{"formula": "RuPt", "sg": "R-3m", "case": "neutral Pt-on-Ru antisite, 32-atom cell", "xc": "r2SCAN", "density of electronic states g(E) within roughly 0.4 eV on either side of the Fermi level [states/eV per atom]": 1.256}
{"formula": "Zr₃Pd₂Al", "sg": "P4/mmm, #123", "case": "Zr-site Hf (next to 4 Al, 4 Pd and 4 Zr), 1 in every 12 substituted", "xc": "LDA", "density of electronic states g(E) within roughly 0.4 eV on either side of the Fermi level [states/eV per atom]": 0.902}
{"formula": "La₂Pd₆Zn", "sg": "P3̄m1, #164", "case": "neutral Pd vacancy defect, 27 atoms/cell", "xc": "SOGGA11", "density of electronic states g(E) within roughly 0.4 eV on either side of the Fermi level [states/eV per atom]": 0.290}
{"formula": "Sc₂Ni₄GaGe₃", "sg": "P4̄m2, #115", "case": "Ga-site Cd, 1 in every 4 substituted", "xc": "r²SCAN+rVV10", "density of electronic states g(E) within roughly 0.4 eV on either side of the Fermi level [states/eV per atom]": 0.599}
{"formula": "antifluorite K₂Po(111)", "case": "t_film = 9.6 Å", "xc": "TASK", "ionization energy [eV]": 3.40}
{"formula": "Ta₄W₅(101̄0)", "sg": "P3̄m1, #164", "case": "t_film = 15.7 Å", "xc": "BLYP", "density of electronic states g(E) within roughly 0.2 eV on either side of the Fermi level [states/eV per atom]": 0.796}
{"formula": "ZnNbF6", "sg": "P312", "case": "neutral Ar interstitial, 24-atom cell, from the pure elements", "xc": "r2SCAN", "E_form [eV]": 2.60}
{"formula": "FePd₆Zn₅(100)", "sg": "C2/m, #12", "case": "t_film = 19.6 Å", "xc": "HSE06", "remark": "doubtful: it includes the strain energy of another functional's geometry", "surface energy γ [J m-2]": 1.26}
{"formula": "Sr₃CaIrO₆", "sg": "R3̄c, #167", "case": "O-site F, 1 in every 24 substituted", "xc": "r²SCAN+D3(BJ)-ATM", "remark": "doubtful: the cells may differ in a second way, such as a distortion that only some of them made, so their differences needn't come from the stated change", "energy of substitution [eV]": -1.30}
{"formula": "La4Ni3Sb8", "sg": "Fmm2", "case": "Pb substituting for Sb (site 3 of 3), 1 in 16", "xc": "PBEsol", "density of electronic states g(E) within roughly 0.4 eV on either side of the Fermi level [states/eV per atom]": 0.587}
{"formula": "Cd₂SnO₄(100)", "sg": "C2/m, #12", "case": "t_film = 10.0 Å", "xc": "HISS+SOC", "calculated energy gap [eV]": 3.07}
{"formula": "ordered Sn₀.₂₅Ge₀.₇₅Te", "sg": "Pm, #6", "xc": "r²SCAN+rVV10", "calculated widest gap in the density of states around EF [eV]": 0.447, "calculated E_gap (HOMO-LUMO) [eV]": 0.447}
{"formula": "CaZnSbH", "sg": "R-3m", "xc": "optB88-vdW", "harmonic average of the effective mass of holes over crystal directions [m0]": 0.154}
{"formula": "Ruddlesden-Popper Ba₂ZrO₄(100)", "sg": "I4/mmm, #139", "case": "t_film = 4.2 Å", "xc": "r2SCAN", "electron affinity (EA) [eV]": 0.72}
{"formula": "BaHfSe₃(001)", "sg": "Cmcm, #63", "case": "t_film = 5.2 Å", "xc": "BEEF-vdW", "electron affinity (EA) [eV]": 3.60}
{"formula": "wolframite-type ScTaO₄", "case": "O-site As (next to 2 Sc and 1 Ta), 1 in every 16 substituted", "xc": "PBEsol", "remark": "doubtful", "calculated widest gap in the density of states around EF [eV]": 1.270}
{"formula": "WSSe", "sg": "Pnma, #62", "case": "two-dimensional structure, 3L", "xc": "r²SCAN+D3(BJ)", "calculated lowest direct band-gap energy E_dir [eV]": 1.692, "measured": "WSSe (alloy, P63/mmc): optical gap = 1.77 eV (1 layer, micro-photoluminescence peak)"}
{"formula": "AuZn₄Ga(110)", "sg": "P4/mmm, #123", "case": "t_film = 4.8 Å", "xc": "HSE06", "remark": "doubtful", "density of electronic states g(E) within roughly 0.2 eV on either side of the Fermi level [states/eV per atom]": 0.339}
{"formula": "La₅CSe₄", "sg": "I4, #79", "case": "Se-site P, 1 in every 12 substituted", "xc": "r2SCAN", "lattice parameter a [Å]": 9.475, "unit cell dimension c [Å]": 6.054, "average distance from the impurity site to the 6 nearest atoms [Å]": 2.972, "change in average atomic volume [%]": -0.108}
{"formula": "HfNb₅C₄", "sg": "P1̄, #2", "case": "neutral C vacancy defect (next to 2 Hf and 4 Nb), supercell size: 30 atoms, reference: pure elements", "xc": "rev-vdW-DF2", "remark": "doubtful: it includes the strain energy of another functional's geometry", "E_form [eV]": 1.93}
{"formula": "Ca₂CrPO₇", "sg": "Cm, #8", "xc": "HSE06", "remark": "doubtful", "calculated widest gap in the density of states around EF [eV]": 2.328}
{"formula": "ordered Ga₀.₁₂₅Al₀.₈₇₅Sb", "sg": "P1, #1", "case": "neutral Al vacancy defect (site 2 of 7), 48 atoms/cell", "xc": "HSE06", "calculated widest gap in the density of states around EF [eV]": 1.302, "calculated E_gap (HOMO-LUMO) [eV]": 0.000}
{"formula": "In₃Ga₃AsP₅", "sg": "Pm, #6", "xc": "r2SCAN", "harmonic average of the effective mass of holes over crystal directions [m0]": 0.255, "shear modulus (VRH average) [GPa]": 31.23, "modulus of elasticity (Hill average) [GPa]": 81.30, "energy of mixing ΔE_mix (reference states: InGaP₂ and InGaAs₂, both in space group Cmmm) [meV/atom]": 1.745, "Hill-averaged Poisson ratio": 0.302, "estimated Vickers hardness (empirical correlation) [GPa]": 4.715}
{"formula": "Sr₂NH(101̄0)", "sg": "R3̄m, #166", "case": "t_film = 6.5 Å", "xc": "TASK", "workfunction [eV]": 1.66}
{"formula": "Ti₄C₂AsSe", "sg": "P6̄m2, #187", "case": "neutral Ti vacancy defect (site 1 of 2), supercell size: 32 atoms, reference: pure elements", "xc": "r2SCAN", "E_form [eV]": 4.29}
{"formula": "Mg₄Zn₁₁CdSe₁₆", "sg": "I4̄m2, #119", "xc": "HSE06", "lattice parameter a [Å]": 8.187, "unit cell dimension c [Å]": 23.19}
{"formula": "ordered Zr₀.₅Ti₀.₅Se₂", "sg": "P2/m, #10", "case": "Ti-site Ru, 1 in every 4 substituted", "xc": "rVV10", "energy of substitution [eV]": 2.97}
{"formula": "ZnTiN₂", "sg": "Pna2₁, #33", "xc": "r²SCAN+rVV10", "ΔEf [eV per atom]": -1.11}
{"formula": "Zr₃VIn₂C₂(112̄0)", "sg": "P3m1, #156", "case": "t_film = 8.1 Å", "xc": "PBEsol", "surface energy γ [J m-2]": 2.09}
{"formula": "Cs₂Rb₂Na₈AsP₃", "sg": "Fmm2, #42", "xc": "rMS-RPBEl", "remark": "doubtful: it includes the strain energy of another functional's geometry", "energy of mixing ΔE_mix (reference states: CsRbNa₄As₂ and CsRbNa₄P₂, both in space group Pmm2) [meV/atom]": -0.682}
{"formula": "Cd7HgS8", "sg": "P3m1", "case": "neutral Cd vacancy (site 4 of 7), 48-atom cell, from the pure elements", "xc": "PBEsol", "remark": "doubtful", "E_form [eV]": 4.11}
{"formula": "In₅Ga₂P₅As₂", "sg": "Imm2, #44", "case": "neutral In vacancy defect (site 4 of 5), 28 atoms/cell", "xc": "optPBE-vdW", "calculated widest gap in the density of states around EF [eV]": 0.317, "calculated E_gap (HOMO-LUMO) [eV]": 0.000}